Calculated properties

Within MACE-MPA-0 (machine-learned potential), Pb4 Se3 Sn2 Te3 (Cm) (remark: without LO-TO splitting) is found to have a highest phonon wavenumber at q = 0 (without LO–TO splitting) of 123 cm-1.

Within DFT (PBE), Bi2O3 (P-3m1) is found to have a calculated lowest direct band-gap energy E_dir of 1.608 eV. When Bi2O3 (β, tetragonal, P-421c) is measured, the band gap is 2.58 eV.

Within PBE+D3(BJ), Mo1 Re1 S3 Se1 (P3m1) (+1.5% biaxial strain in the (0001) plane) is found to have a volume of 17.8 Å3/atom.

Within DFT (PBE), Cr3 Fe1 Si4 (R3) (+3.6% biaxial strain in the (0001) plane) is found to have a length of lattice vector a of 6.711 angstrom, a cell length c of 7.675 angstrom, a crystallographic density Dx of 5.395 g/cm3, a mean NN distance of 2.341 angstrom, a shortest center-to-vertex distance in the Si coordination polyhedron of 2.220 angstrom and a longest Si–neighbour distance in the first coordination sphere of 2.974 angstrom.

As1 Au1 Bi1 Cl1 (R3m) was studied in DFT (PBEsol), where its mean density of states in a window of roughly ±0.2 eV centred on EF equals 0.640 states/eV per atom and its average Fermi velocity equals 4.497 10⁵ m/s.

A 2D sheet of Al1 Cl3 (+1% biaxial strain in its plane) was studied in GLLB-SC (remark: doubtful), where its electron effective mass equals 1.54 mₑ.

ordered Sn0.5Ge0.5Te (Cm) was studied in DFT-LDA, where its volume equals 27.9 Å3/atom.

Al5 B1 N5 P1 (P3m1) was studied in PET-OMAD-S (machine-learned potential), where its C44 equals 89.72 GPa, its polycrystalline Poisson's ratio ν (Hill average) equals 0.244, its polycrystalline longitudinal elastic wave velocity vl equals 10.15 km/s, its vt (polycrystal) equals 5.904 km/s and its θD^el equals 883.1 K.

Within DFT-LDA, Bi1 O6 Sr2 Ti1 (Fm-3m) is found to have a formation energy of -2.75 eV/atom.

Within PBE+D3(BJ), As1 In5 N1 P3 (Cm) is found to have a calculated band gap Eg of 0.00 eV.

Fe1 Pt1 (Pm-3m) was studied in DFT-LDA (remark: not the ground state), where its volume equals 13.2 Å3/atom. Measurements on Fe1 Pt1 (P4/mmm) find a volume of 13.80 Å³/atom (diffraction).

Within DFT (PBE), Ca1 O6 Sn2 Sr1 (P4/mmm) (remark: doubtful: it includes the strain energy of another functional's geometry) is found to have a formation energy of -1.99 eV/atom.

Within DFT (PBE), Pb2Ru2N3F3 (Fmm2) (remark: doubtful) is found to have a mean NN distance of 2.107 angstrom, a length of lattice vector a of 7.557 angstrom, a lattice parameter b of 13.15 angstrom and a ⟨d⟩ from the Pb site to its 2 NNs of 2.488 angstrom.

Within PET-OMat-S (machine-learned potential), Pb3 S4 Sn1 (P4/mmm) is found to have a volume of 26.5 Å3/atom.

Pt3PdSi4 (Pm) (+1.5% biaxial strain in the (010) plane) was studied in DFT (PBE), where its calculated band gap Eg equals 0.00 eV.

Mo2 Ta2 W1 (C2/m) was studied in EAM (force field), where its volume equals 16.5 Å3/atom.

Within DFT-LDA, Al1 Co1 Cu1 W1 (Pmm2) is found to have a volume of 12.2 Å3/atom.

Li2VNbO6 (R-3) was studied in PET-OMAD-S (machine-learned potential), where its Hill shear modulus equals 97.18 GPa, its Hill-averaged Young's modulus equals 238.2 GPa, its C11 equals 277.9 GPa, its C12 equals 59.78 GPa, its C13 equals 90.12 GPa and its C33 equals 266.0 GPa.

ZrW3Si4 (Pmm2) was studied in PET-OMAD-S (machine-learned potential) (remark: doubtful: it relaxed to a cell whose proportions differ from the given one's by over 8%), where its formation energy equals -0.21 eV/atom.

Al1 As1 Bi1 P1 (Pmm2) was studied in SevenNet-l3i5 (machine-learned potential) (remark: without LO-TO splitting), where its highest phonon wavenumber at q = 0 (without LO–TO splitting) equals 382 cm-1.

Within DFT (PBEsol), Al8 Cu4 Y1 (I4/mmm) (+1.5% biaxial strain in the (001) plane) is found to have a strain along the (001) plane normal of -0.773 %.

Al1 As2 Ga2 Sb1 (Imm2) (+0.75% uniaxial strain along [100]) was studied in r2SCAN meta-GGA, where its longest Sb–neighbour distance in the first coordination sphere equals 2.625 angstrom and its mean transverse normal strain equals -0.170 %.

Within DFT (PBEsol), wurtzite AlAs (P63mc) (+1.2% biaxial strain in the (10-10) plane) is found to have a total energy per atom referenced to zero strain of 3.125 meV atom⁻¹ and an average in-plane stress (tensile positive) of 1.759 GPa.

TlGaPAs (Pmm2) (+2% uniaxial strain along [001]) was studied in DFT (PBEsol), where its volume equals 24.9 Å3/atom.